Calculated properties

## 3R-S2W (R3m, rhombohedral), 2D sheet, 1L
PBE+D3(BJ) results
ionization energy: 5.69 eV
lab value: S2W (R3m): ionisation energy 5.74 eV (film, 1 layer)

## Zr2SnPtS8 (C2/m), sheet, 1 layer
PBE+D3(BJ) results
ionization energy: 6.34 eV

## O5PTa (P4/nmm, tetragonal), (100) surface, thickness t = 12.9 Å
GGA-PBEsol results
ionization energy: 7.82 eV

## GeS, 2D sheet
LDA+SOC results
ionization energy: 5.19 eV

## Al2N3Y (Cmc21, orthorhombic), (110) surface, thickness t = 15.0 Å
GGA-PBE results
ionization energy: 3.69 eV

## S2Sn (Fd-3m, cubic), (001) surface, thickness t = 10.3 Å
LAK results
ionization energy: 6.26 eV
lab value: S2Sn (2H polytype, hexagonal layered, P-3m1): ionisation energy 6.44 eV (single crystal, (001) face, 300 K, XPS valence band and secondary electron cut-off)

## AlGaIn2P4 (Cm, monoclinic), (010) surface, thickness t = 10.0 Å
GGA-PBEsol results
ionization energy: 5.39 eV

## GeSiN2O (Cc), (010) surface, 11.4 Å film
GGA-PBEsol results
ionization energy: 6.64 eV

## Ga3SSe2 (Cm, monoclinic), 2D sheet, number of layers: 2
PBE+D3(BJ) results
remark: doubtful
ionization energy: 5.78 eV

## O2PbSn (P4/nmm, tetragonal), 2D sheet, 1L
PBE0@PBE results
remark: doubtful
ionization energy: 5.37 eV

## rock salt CaO, (110) surface, thickness t = 10.2 Å
PBE+D3(BJ) results
ionization energy: 3.65 eV

## orthorhombic ZnGeN2 (Pna21), (100) surface, 13.5 Å film
GGA-PBE results
ionization energy: 5.37 eV

## BiSbSeTe2 (C2/m), sheet, 2 layers
PBE+D3(BJ) results
ionization energy: 4.91 eV

## Al2GaP3 (Imm2, orthorhombic), (010) surface, thickness t = 5.8 Å
HSE06@PBE results
ionization energy: 5.98 eV

## CsH2Rb (R-3m, rhombohedral), (11-20) surface, thickness t = 8.8 Å
GGA-PBE results
ionization energy: 3.07 eV

## SrCu2O3 (Cmmm), (100) surface, 7.8 Å film
GGA-PBEsol results
ionization energy: 4.27 eV

## ferroelectric LiNbO3 (R3c), (11-20) surface, 7.7 Å film
vdW-DF-cx results
ionization energy: 7.07 eV

## alpha-AgGaO2, (11-20) surface, thickness t = 4.5 Å
GGA-PBEsol results
ionization energy: 5.34 eV

## Mo2S3Se (Cm), sheet, 2 layers
r²SCAN results
remark: doubtful
ionization energy: 5.14 eV

## CdHgS2, (11-20)-oriented film, approx. thickness: 8 Å, orientation: {110} (parent cubic basis), substitution: Se for outermost S
LDA results
ionization energy: 5.74 eV

## HgSeTeZn (R3m, rhombohedral), (11-20) surface, thickness t = 6.4 Å
LDA results
ionization energy: 5.42 eV

## Ge2S5Sc2 (P-3m1, trigonal), 2D sheet, number of layers: 2
rev-vdW-DF2 results
ionization energy: 6.19 eV

## MgCdHgTe3 (Imm2), (010) surface, 4.6 Å film
HSE06@PBE results
ionization energy: 5.82 eV

## AlAsGa4P4 (Imm2, orthorhombic), (100) surface, thickness t = 3.9 Å
GGA-PBEsol results
ionization energy: 5.51 eV

## SSe5Sn3 (Cm, monoclinic), 2D sheet, number of layers: 4
LDA results
remark: doubtful
ionization energy: 6.10 eV

## Cu2GeSe3 (Cc, monoclinic), (010) surface, thickness t = 17.9 Å
r2SCAN+D3(BJ)-ATM results
ionization energy: 4.90 eV

## Pb3BrCl5, sheet
HSE results
ionization energy: 7.96 eV

## HfSe4Zr (C2/m, monoclinic), 2D sheet, number of layers: 3
PBE+D3(BJ) results
ionization energy: 5.45 eV

## BiClSe (Pnma, orthorhombic), (001) surface, thickness t = 11.2 Å
AM05 results
ionization energy: 5.84 eV

## AlIn3N6Sc2 (C2/m, monoclinic), (010) surface, thickness t = 14.4 Å
r²SCAN results
ionization energy: 3.93 eV

## MoSeTe, 2D sheet
r²SCAN results
remark: doubtful
ionization energy: 5.74 eV

## O7Sc2SiTi (Cm, monoclinic), (010) surface, thickness t = 13.0 Å
HSE results
ionization energy: 7.36 eV